Simulation summary

Task: estimate the DFT (LDA) result for Hg2SeTe (space group R3m).
Answer: atomic volume 30.6 A^3/atom

In the lab, GaP (F-43m) shows a volume of 20.24 Å³/atom (diffraction).
Q: What does DFT-r2SCAN give for gallium(III) phosphide (GaP) (space group R-3m)?
A: The atomic volume is 20.4 A^3/atom.